DFT results

[PBE+D4] SrZnAsF [P4/nmm], on the lattice of SrZnPF: calculated E_gap = 0.82 eV
[rSCAN] tetragonal Ge2ZrHfO6 [P4/mmm]: calculated E_gap = 1.69 eV
[HSE06] PbVO3 [P4mm], +1.6% biaxial strain in the (110) plane: calculated E_gap = 2.50 eV
[r²SCAN] VNbC2 [Fd-3m]: calculated E_gap = 0.00 eV
[HSE06@PBE] tetragonal KNa2BN2 [I4/mmm]: calculated E_gap = 3.41 eV
[PBEsol] orthorhombic NbZrTi2O8 [Imm2]: calculated E_gap = 0.00 eV
[GW (G₀W₀@PBEsol)] zinc-blende AlAs [F-43m]: calculated E_gap = 2.03 eV [expt.: band gap = 2.2 eV (298 K)]
[HSE06@PBE] trigonal Ga3Al3P5As [P3m1], -0.5% biaxial strain in the (0001) plane: calculated E_gap = 1.94 eV
[HSE06] monoclinic In6P5As [Pm]: calculated E_gap = 1.30 eV
[HSE06@PBE] trigonal ordered In0.5Ga0.5N [P3m1], +0.75% uniaxial strain along [1-100]: calculated E_gap = 1.32 eV [expt.: In0.5Ga0.5N (alloy, wurtzite, P63mc): band gap = 1.75 eV (film, 295 K, optical absorption)]
[HSE06@PBE] dolomite-type CaB2SnO6: calculated E_gap = 5.80 eV
[HSEsol] hexagonal ordered W0.5Mo0.5O2 [P-6m2], +2% biaxial strain in the (0001) plane: calculated E_gap = 0.63 eV
[mBJ] monoclinic Pb3As2O8 [C2]: calculated E_gap = 4.67 eV
[LDA] rhombohedral ordered GaP0.6As0.4 [R3m]: calculated E_gap = 1.16 eV [expt.: GaP0.6As0.4 (alloy, F-43m): band gap = 2.1 eV (300 K)]
[r2SCAN0] orthorhombic LiScSTe [Pmm2], -1% biaxial strain in the (001) plane (remark: doubtful: the step to a band edge, which was taken from another method's bands, may not hold here): calculated E_gap = 1.52 eV
[PBE+D3(BJ)] hexagonal LiVNBr [P-6m2], at 6 GPa: calculated E_gap = 0.00 eV